Simulation summary

crystal & space group & functional & remark & result & experimental value \\
\hline
2H-SnS2 & P-3m1 & optB86b-vdW & - & computed direct band gap 1.66 eV & smallest direct gap 2.88 eV (CdI2 type, single crystal, forbidden direct transitions, optical absorption) \\
CdI2-type manganous iodide & - & r²SCAN+D3 & D3 may have made this false & ΔE_f -0.8 eV per atom & formation enthalpy -248 kJ/mol, or -0.8568 eV/atom (298 K) \\
TlAsS2 & P21/c & PBE0 & - & cell volume per atom 28 Å3/atom & volume 25.65 Å³/atom (diffraction) \\
KTiO(AsO4) & Pna21 & r²SCAN0 & - & computed direct band gap 6.09 eV & optical gap 3.15 eV (along c, polarized transmission) \\
zinc chromite & Fd-3m & revPBE+D3 & - & ΔE_f -1.8 eV per atom & formation enthalpy -1554 kJ/mol (298 K) \\
tetragonal potassium hyperoxide & I4/mmm & MACE-MPA-0 (a learned potential that was trained on PBE), at its own relaxed structure and not DFT's & - & cell volume per atom 18 Å3/atom & volume 18.16 Å³/atom (diffraction) \\
sulvanite (VCu3S4) & - & PBE0 & - & frequency of the highest optical mode at Γ with LO–TO splitting 477 cm^-1 & - \\
almandine garnet Al2Fe3Si3O12 & - & r²SCAN & - & net spin moment 0.2 Bohr magnetons per atom & - \\
lanthanum silicide La5Si3 & I4/mcm & revPBE & - & cell volume per atom 29 Å3/atom & volume 28.05 Å³/atom (diffraction) \\
CdCl2-type nickelous chloride & - & HSE & - & length of lattice vector a 3.493 Å; c 19.889 Å & a = 3.48 Å \\
strontiofluorite (strontium difluoride) & - & RPBE & - & frequency of the highest optical mode at Γ with LO–TO splitting 350 cm^-1; LO phonon frequency at Γ 350 cm^-1 & zone-centre LO phonon 366 cm⁻¹ (fluorite) \\
tetrahydroxydiborane & P21/c & r²SCAN0 & - & computed E_gap 7.4 eV & - \\
barium aluminum selenide BaAl4Se7 & Pc & revPBE & - & cell volume per atom 29 Å3/atom & volume 25.32 Å³/atom (93 K, diffraction) \\
barium tantalum selenide Ba3Ta2Se9 & P21/c & optB88-vdW & - & length of lattice vector a 7.384 Å; b 12.459 Å; c 17.679 Å; angle β between lattice vectors a and c 97.28 deg & a = 7.358, b = 12.374, c = 17.593 Å (monoclinic Ba3TM2Se9 type, 273 K, single-crystal XRD, on the paper's own axes) \\
Ti3SiC2 & P63/mmc & DFT-LDA & - & net spin moment 0.0 Bohr magnetons per atom & - \\
barium iron selenide BaFe2Se3 & Pnma & HSE06+D3 & - & cell volume per atom 24 Å3/atom & volume 24.50 Å³/atom (5 K, diffraction) \\
Li2SiO3 & Cmc21 & PBE0 & - & ΔE_f -2.6 eV per atom & formation enthalpy -1648.1 kJ/mol (298 K) \\
alpha-divanadium pentoxide & Pmmn & HSE06+D3 & - & length of lattice vector a 3.524 Å; b 11.381 Å; c 4.353 Å & a = 3.562 Å (12 K, X-ray powder diffraction, on the paper's own axes) \\
cubic aluminium nitride & F-43m & GGA-PBE & - & transverse optical phonon frequency at the Γ point 635 cm^-1 & zone-centre TO phonon 655 cm⁻¹ (zincblende) \\
AlO(OH) & Pmn21 & HSE06+D3 & - & length of lattice vector a 2.811 Å; b 4.193 Å; c 4.676 Å & a = 2.83 Å (single crystal, 295 K, single-crystal X-ray diffraction, on the paper's own axes) \\
In4P6S18 & P21/c & r²SCAN+rVV10 & - & cell volume per atom 22 Å3/atom & volume 22.39 Å³/atom (diffraction) \\
delafossite silver indium oxide & R-3m & AM05 & - & length of lattice vector a 3.290 Å; c 18.818 Å & a = 3.277, c = 18.887 Å (3-layer polytype, powder XRD) \\
zirconium chloride & P2/c & PET-OMATPES (a learned potential that was trained on r²SCAN), at its own relaxed structure and not DFT's & - & cell volume per atom 30 Å3/atom & volume 27.82 Å³/atom (diffraction) \\
rhenium silicide Re4Si7 & Cm & HSEsol & - & cell volume per atom 13 Å3/atom & - \\